Hf1 S1 Te1 [P$\bar{6}$m2]
functional: LDA
density of states within about 0.4 eV of the Fermi level: 0.579 states/eV per atom

C3 Nb4 Ta2 [C2/m]
functional: LDA
bulk modulus: 256 GPa

B20 cobalt monosilicide [P2$_{1}$3], (001) surface, 11.1 Å film
functional: rSCAN
remark: doubtful: it includes the strain energy of another functional's geometry
surface energy: 2.10 J/m²

InGaO3 [R3]
functional: PBEsol
volume: 11.6 Å³ per atom
experiment: InGaO3 (P63/mmc): volume = 11.42 Å³/atom (diffraction)

Al1 As1 Ge1 Se1 [P4/mmm], (110) surface, 10.9 Å film
functional: optB88-vdW
work function: 4.35 eV

Co1 P1 W1 [Pnma], (010) surface, 3.7 Å film
functional: PBEsol
density of states within about 0.2 eV of the Fermi level: 0.971 states/eV per atom

ordered W$_{0.25}$Mo$_{0.75}$S$_{0.75}$Se$_{1.25}$ [P3m1], antimony substitutional on sulfur (site 2 of 3), 1 in 9
functional: PBEsol
remark: doubtful
net spin moment of the cell: 0.006 μB
largest spin moment on one atom: 0.002 μB

ordered Mg$_{0.5}$Zn$_{0.5}$S$_{0.25}$Se$_{0.75}$ [P3m1], aluminum substitutional on zinc (next to 4 Se), 25% Al
functional: r²SCAN
lattice constant a: 4.115 Å
lattice constant c: 13.05 Å
mean distance from the doped site to its 4 nearest neighbours: 2.456 Å
change in volume per atom: 1.508 %

wolframite-type indium tantalate, (001) surface, 10.4 Å film
functional: r²SCAN
ionization energy: 7.02 eV

ordered Mg$_{0.5}$Zn$_{0.5}$Cl$_{2}$ [C2/m], two-dimensional crystal, 2 layers
functional: HSE06@PBE
electron affinity: 2.97 eV

NbWS3Se [P3m1], neutral S vacancy (site 3 of 3), 24-atom cell, from the pure elements
functional: LDA
remark: doubtful: it includes the strain energy of another functional's geometry
formation energy: 3.08 eV

Al1 Na1 Si1 [Cmme], tin substitutional on silicon, under -1% of biaxial strain in the (110) plane, 1 in 8
functional: PBE
substitution energy: 0.13 eV

B1 Ga1 N1 Sb1 [R3m], (11$\bar{2}$0) surface, 3.5 Å film
functional: PET-OMat-S (machine-learned potential)
surface energy: 0.20 J/m²

Bi1 Na2 O4 Sb1 [C2], (100) surface, 5.9 Å film
functional: PBE
ionization energy: 5.35 eV

MgCdZnS3 [Cmc21]
functional: PBE+D3(BJ)
formation energy: -0.99 eV per atom

HfCoNiSi2 [C2/m]
functional: LDA
density of states within about 0.4 eV of the Fermi level: 0.626 states/eV per atom